We ran HSE on Lu2AgC [R-3m] and found that its density of states within about 0.2 eV of the Fermi level is 0.742 states/eV per atom and its mean Fermi velocity is 3.826 10⁵ m/s. We ran PET-MAD-S 1.6 (machine-learned potential) on InAl2P2Sb [P3m1] and found that its energy of formation is -0.40 eV/atom. We ran HSE on FeBi2 [I4/mcm] and found that its calculated band gap is 0.00 eV. We ran GGA-PBEsol on Cu2InFeSe4 [I-42m] and found that its energy of formation is -0.25 eV/atom. When CaAg2 [Imma] (-1.5% biaxial strain in the (010) plane) is calculated with r2SCAN+D3(BJ)-ATM, the density of states within about 0.2 eV of the Fermi level is 0.365 states/eV per atom, the energy relative to the unstrained cell is 4.188 meV/atom and the mean in-plane stress, positive in tension is -2.077 GPa. When BaCF [C2/m] is calculated with r²SCAN, the lattice constant a is 7.714 Å, the lattice constant b is 4.382 Å, the lattice constant c is 7.659 Å, the density is 4.333 g/cm³, the mean distance to the nearest neighbour is 2.186 Å and the β of the conventional cell is 94.77 °. When BiSI [C2/m] is calculated with PET-OMAD-S+D3(BJ) (machine-learned potential), the volume is 27.8 Å³/atom. When BiSI (Pnma) is measured, the volume is 29.62 Å³/atom (diffraction). When Sr3Ga2O6 [I4/mmm] is calculated with r²SCAN, the mean electron mass is 0.38 m_e. When Pd5CdAs [P4/mmm] is calculated with GGA-PBEsol, the density of states within about 0.2 eV of the Fermi level is 0.351 states/eV per atom. When HfPtCuSi2 [I-4m2] is calculated with HSE, the calculated band gap is 0.00 eV. We ran GLLB-SC on cubic rubidium hexafluorogermanate (remark: doubtful: the pseudopotential, basis or grid may have caused an error) and found that its hole mass (harmonic mean over directions) is 1.121 m_e. We ran PET-OMat-S+D3(BJ) (machine-learned potential) on Sr6ZrO8 [Fm-3m] (at 2 GPa) and found that its volume is 17.0 Å³/atom. When Mg5InAl [P4/mmm] is calculated with r²SCAN (remark: doubtful: the k-mesh, or the interpolation on it, may be too coarse), the density of states within about 0.2 eV of the Fermi level is 0.311 states/eV per atom. When Pt2CuAl2 [P3m1] is calculated with EAM (force field), the elastic constant C11 is 117.9 GPa, the elastic constant C12 is 127.8 GPa, the elastic constant C13 is 84.84 GPa, the elastic constant C33 is 160.2 GPa and the elastic constant C44 is 14.04 GPa. When Cu2OSe [I-42d] is calculated with GGA-PBEsol, the volume is 14.7 Å³/atom. When Y2Pt3Zn [R-3m] is calculated with GGA-PBEsol, the resistivity times mean free path, ρλ (in the basal plane) is 21.27 10⁻¹⁶ Ω m², the resistivity times mean free path, ρλ (along c) is 10.42 10⁻¹⁶ Ω m², the Poisson's ratio (Hill average) is 0.316, the longitudinal speed of sound in a polycrystal is 4.357 km/s, the transverse speed of sound in a polycrystal is 2.261 km/s and the elastic Debye temperature is 287.6 K. We ran r2SCAN+rVV10 on Nb3Au [Pm-3n] and found that its volume is 17.6 Å³/atom. In experiments on Nb3Au (Pm-3n), the volume is 17.73 Å³/atom (diffraction). When MnCoRhSn [Pmmm] is calculated with WC, the calculated band gap is 0.00 eV. We ran HISS on LiRuBi2O6 [R3] (remark: not the ground state) and found that its largest spin moment on one atom is 1.835 μB. We ran GGA-PBEsol on BaBi2ZrO6 [R-3] (at 4.5 GPa) and found that its lowest optical phonon at the zone centre (negative if imaginary) is 48.65 cm⁻¹, its mean electronic relative permittivity is 5.417, its long-wavelength refractive index (mean over directions) is 2.327 and its birefringence (extraordinary less ordinary index) is -0.069. We ran WC on Rh4Ni2AlIn5 [I4/mmm] and found that its density of states within about 0.4 eV of the Fermi level is 0.450 states/eV per atom. We ran GGA-PBEsol on MgZn2Se3 [Pmn2_1] (remark: without LO-TO splitting) and found that its top optical phonon is 304 cm-1. When Ag2HgSiS3Te [Cm] is calculated with GGA-PBEsol, the volume is 23.4 Å³/atom. We ran r2SCAN+D3(BJ) on bismuth triselenide [C2/m] and found that its volume is 29.0 Å³/atom. When Bi2Se3 (R-3m) is measured, the volume is 28.38 Å³/atom (diffraction). We ran HSE on ordered Rb0.5K0.5SbS2 [C2] (+0.8% biaxial strain in the (001) plane) and found that its calculated smallest direct gap is 2.541 eV, its energy relative to the unstrained cell is 0.330 meV/atom and its mean in-plane stress, positive in tension is 0.206 GPa. When BaMgB2O5 [C2] is calculated with GGA-PBEsol, the mean electron mass is 0.51 m_e. We ran MACE-MPA-0 (machine-learned potential) on Sc3HfZr2P6 [C2/m] and found that its shear modulus (Hill average) is 81.85 GPa, its Young's modulus (Hill average) is 196.8 GPa, its highest zone-centre vibration of the computed cell is 347.9 cm⁻¹, its energy of mixing from ScHfP2 and ScZrP2 in the R-3m structure is 0.174 meV/atom, its Poisson's ratio (Hill average) is 0.202 and its longitudinal speed of sound in a polycrystal is 6.505 km/s. We ran SCAN on BaAl2SiSe6 [P1] (+2.4% biaxial strain in the (010) plane, other dimensions held) and found that its calculated band gap is 3.05 eV. We ran r2SCAN+SOC on trigonal BaSi2 [P-3m1] (-2.25% biaxial strain in the (11-20) plane) and found that its volume is 24.7 Å³/atom. When unstrained BaSi2 (P-3m1) is measured, the volume is 25.20 Å³/atom (diffraction). We ran PET-OMAD-S (machine-learned potential) on RbLiMgTe2 [I-4m2] and found that its shear modulus (Hill average) is 10.37 GPa, its Young's modulus (Hill average) is 26.36 GPa, its elastic constant C11 is 42.92 GPa, its elastic constant C12 is 8.26 GPa, its elastic constant C13 is 10.33 GPa and its elastic constant C33 is 30.36 GPa. When Sr2PtCoSi2 [P-4m2] is calculated with HSE12s, the density of states within about 0.2 eV of the Fermi level is 0.271 states/eV per atom. When WC-type molybdenum phosphide (-3% biaxial strain in the (11-20) plane) is calculated with r²SCAN, the lowest optical phonon at the zone centre (negative if imaginary) is 423.5 cm⁻¹.